Calculated properties

- OsTa2 (space group P-3m1, #164): SCAN density of states within about 0.2 eV of the Fermi level 0.340 states/eV per atom
- ordered AlSb0.5As0.5 (space group P4/mmm, #123), +2.4% uniaxial strain along [110]: r2SCAN+SOC density of states within about 0.2 eV of the Fermi level 0.467 states/eV per atom, mean Fermi velocity 6.163 10⁵ m/s, uniaxial stress, positive in tension 2.617 GPa
- PbPtS2Se (space group C2/m, #12): AM05 density of states within about 0.2 eV of the Fermi level 0.093 states/eV per atom
- CuO (space group P42/mmc), -2.4% uniaxial strain along [100]: WC density of states within about 0.2 eV of the Fermi level 0.549 states/eV per atom, mean Fermi velocity 2.991 10⁵ m/s, energy relative to the unstrained cell 3.387 meV/atom, uniaxial stress, positive in tension -4.057 GPa
- BaMgGa (space group P4/nmm), on the lattice of BaMgSi: AM05 density of states within about 0.2 eV of the Fermi level 0.724 states/eV per atom
- IrSb2 (space group Fm-3m, #225): MS0 density of states within about 0.2 eV of the Fermi level 0.454 states/eV per atom, mean Fermi velocity 7.167 10⁵ m/s
- GaHg3Sr (space group I4mm, #107), -1.5% uniaxial strain along [100]: r2SCAN density of states within about 0.2 eV of the Fermi level 0.408 states/eV per atom, energy relative to the unstrained cell 0.689 meV/atom, uniaxial stress, positive in tension -0.600 GPa
- fluorite-type NiSi2, +1% uniaxial strain along [110]: BEEF-vdW density of states within about 0.2 eV of the Fermi level 0.303 states/eV per atom, mean Fermi velocity 6.897 10⁵ m/s, Drude plasma energy (mean over directions) 5.716 eV, resistivity times mean free path, ρλ (mean over directions) 12.42 10⁻¹⁶ Ω m², energy relative to the unstrained cell 0.511 meV/atom, uniaxial stress, positive in tension 1.250 GPa [measured: unstrained NiSi2 (Fm-3m): plasma energy 4.6 eV]
- AlTi (space group P4/mmm, #123): r2SCAN density of states within about 0.2 eV of the Fermi level 0.800 states/eV per atom
- Au2CuNiTi2Zn2 (space group P-4m2, #115): HSEsol+SOC density of states within about 0.2 eV of the Fermi level 0.454 states/eV per atom
- AgNi4Sb (space group C2/m, #12): PBEsol density of states within about 0.2 eV of the Fermi level 0.853 states/eV per atom, shear modulus (Hill average) 45.61 GPa, Young's modulus (Hill average) 126.2 GPa, Poisson's ratio (Hill average) 0.383, longitudinal speed of sound in a polycrystal 4.904 km/s, transverse speed of sound in a polycrystal 2.133 km/s
- Mo4N2PSn (space group P-6m2, #187), on the lattice of Ti4SnPN2: vdW-DF3-opt1 density of states within about 0.2 eV of the Fermi level 0.788 states/eV per atom